Calculated properties

Calculations on intermetallic LaIr3 (space group #166) (under uniaxial strain of +3% in the [1-100] direction, other dimensions fixed) with PBEsol yield a calculated band-gap energy of 0.00 eV. Measurements on unstrained LaIr3 (R-3m) find a band gap of 0 eV (a metal, no gap).
With LDA, we obtain for ordered Sc0.5Ga0.5N (space group #156) a calculated band-gap energy of 2.21 eV.
Calculations on K2TaVO6 (space group Fm-3m) (on the lattice of K2TaNbO6) with HSE06 yield a calculated band-gap energy of 1.67 eV.
With r2SCAN, we obtain for WO3 (space group P4/nmm) a calculated band-gap energy of 0.91 eV. As measured, WO3 (phase not stated) has a band gap of 2.8 eV (orthorhombic).
Calculations on Li2Cu2NCl (space group #71) (+0.5% biaxial strain parallel to (010)) with PBE0 yield a calculated band-gap energy of 3.43 eV.
With PBE, we obtain for fluorite-type Al2Cu (+3% biaxial strain parallel to (001)) a calculated band-gap energy of 0.00 eV. In the lab, unstrained Al2Cu (Al2Cu type, I4/mcm) shows a band gap of 0 eV (a metal, no gap).
Calculations on copper(I) tetrachloroaluminate (space group #65) with PBEsol yield a calculated band-gap energy of 1.21 eV. Experiment gives CuAlCl4 (P-42c) an optical gap of 4.39 eV (powder, diffuse reflectance).
With GW (G₀W₀@PBE), we obtain for intermetallic ZrCoBi (space group #216) a calculated band-gap energy of 1.19 eV.
Calculations on beryllium chloride (space group #164) with r²SCAN+D3(BJ) yield a calculated band-gap energy of 6.49 eV.
With PBE, we obtain for a sheet of ZrTiSnTe6 a calculated band-gap energy of 0.00 eV.
Calculations on Cu2GaScO4 (space group P-3m1) (on the lattice of Cu2GaAlO4) with HSE06+D3(BJ)-ATM yield a calculated band-gap energy of 3.05 eV.
With PBE, we obtain for ordered Cd0.5Zn0.5MnSe2 (space group #6) (remark: not the ground state; doubtful: the gap is so narrow that the bands may be crossed or inverted) a calculated band-gap energy of 0.14 eV.
With PBEsol, we obtain for Ge2Sc2Se2Te3 (space group #8) a calculated band-gap energy of 0.42 eV.
Calculations on zinc indium aluminum oxide (Zn3InAlO6) (space group #160) (under uniaxial strain of +2% in the [0001] direction, other dimensions fixed) with r2SCAN yield a calculated band-gap energy of 1.77 eV.
With HSE06, we obtain for strontium zinc phosphide (Sr2ZnP2) (space group #72) a calculated band-gap energy of 1.45 eV.
Calculations on Bi2FeAlO6 (space group Pmm2) (+2% biaxial strain in the (001) plane, other dimensions held) with LDA (remark: not the ground state) yield a calculated band-gap energy of 0.78 eV.
Calculations on GeSi2N4 (space group #11) (-2% biaxial strain parallel to (001)) with PBE yield a calculated band-gap energy of 3.66 eV.
Calculations on indium gallium arsenide (In2GaAs3) (space group #156) with HSEsol yield a calculated band-gap energy of 0.29 eV.
With RPBE, we obtain for intermetallic W2CoNi (space group #47) a calculated band-gap energy of 0.00 eV.
Calculations on 1T-hafnium ditelluride (space group #164) with r2SCAN yield a calculated band-gap energy of 0.00 eV.
Calculations on lithium silver manganese oxide (LiAgMn2O4) (space group #10) (ferromagnetically ordered) with HSE06 yield a calculated band-gap energy of 1.92 eV.
With HSE06, we obtain for a 2D form of SnSiCS a calculated band-gap energy of 1.13 eV.
With PBEsol, we obtain for Al (space group Fm-3m) (at 3 GPa) a calculated band-gap energy of 0.00 eV. Experimentally, Al (Fm-3m) at ambient pressure has a band gap of 0 eV (a metal, no gap).
Calculations on 2H-CuInO2 (space group P63/mmc) (-3% biaxial strain in the (0001) plane) with PBEsol yield a calculated band-gap energy of 0.37 eV.